crystal; symmetry; system; measured; functional; average volume per atom [Å3/atom]
Ca3SnTe4; Cmmm; -; -; HSE06; 32.7
N12Nb2Re5W; Cm; -; -; r2SCAN; 11.0
Gd3NO5Zr; Cmc2_1; -; -; HSE06; 14.9
Cs2Cu3Au3S4; P-1; -; -; r2SCAN+rVV10; 26.9
Mg2Rh; I4/mmm; -; -; r2SCAN+rVV10; 16.7
B4Hf3InPb; P3m1; -; -; r2SCAN; 14.6
HfSnB; P-3m1; -; -; r2SCAN; 16.3
CeGaPt4; Cmmm; -; -; r2SCAN; 18.1
As16Ge8SrZn7; P-4; -; -; HSE06; 23.8
AgCuSnTe3; P2_1/m; -; -; r2SCAN+rVV10; 26.0
(NH4)2InCl5·H2O; Pnma; -; volume 13.24 Å³/atom (diffraction); r2SCAN+rVV10; 12.7
Ag12Ca5CdTe12; P-1; -; -; HSEsol; 26.5
Bi2Hf4N3; R-3m; -; -; r2SCAN; 17.4
cobalt(II) selenide (CoSe); R3m; -; CoSe (P63/mmc): volume 15.12 Å³/atom (diffraction); PBEsol; 14.7
N4Sc3Zr; Cmmm; -; -; r2SCAN; 11.5
CaCdO2; P4/mmm; -; -; HSE06; 13.4
OSSi; C2; -; -; r2SCAN+rVV10; 20.1
K5OTl3; Immm; -; K5OTl3 (Cmcm): volume 33.10 Å³/atom (273 K, diffraction); r2SCAN+rVV10; 32.8
V3Mo2Re4N8; Pmn21; -; -; r2SCAN; 10.3
MgZrCu4; F-43m; -; -; LDA; 13.6
N3NbTa2; P-62m; -; -; r2SCAN; 11.4
AuRbSrTe; P4/mmm; -; -; r2SCAN+rVV10; 38.2
HSc8Te12; Amm2; NM calculation; -; r2SCAN+rVV10; 28.4
Ac3BiS3; R3c; -; -; r2SCAN+rVV10; 29.1
Hg10PbS8TcTe4; P1; -; -; r2SCAN+rVV10; 28.1
GeMoTc2; Fm-3m; -; -; r2SCAN; 14.4
Ag2Hg2SbZr15; P4_2/m; -; -; r2SCAN+rVV10; 21.4
Lu3Mg2Ga2TaO12; I41/a; -; -; r2SCAN; 11.8
Al3Pd; Cmcm; -; -; PBEsol; 15.8
HfMgNb6O11; P2_1/m; -; -; r2SCAN0; 12.8
AgAu2TaTe4; P-42c; -; -; r2SCAN+rVV10; 30.5
CuScTe2; P3m1; -; -; r2SCAN+rVV10; 25.6